{"formula": "NiPdGe2", "sg": "P21/m", "xc": "PBE", "a [Å]": 5.656, "unit cell dimension b [Å]": 3.522, "c lattice constant [Å]": 6.103, "crystallographic density Dx [g/cm^3]": 8.478, "mean nearest-neighbour distance [Å]": 2.422, "conventional unit-cell parameter β [deg]": 90.31}
{"formula": "gray antimony (Sb)", "xc": "PET-OMat-S (machine-learned potential)", "cell volume per atom [Å3/atom]": 32, "experimental value": "volume 29.99 Å³/atom (78 K, diffraction)"}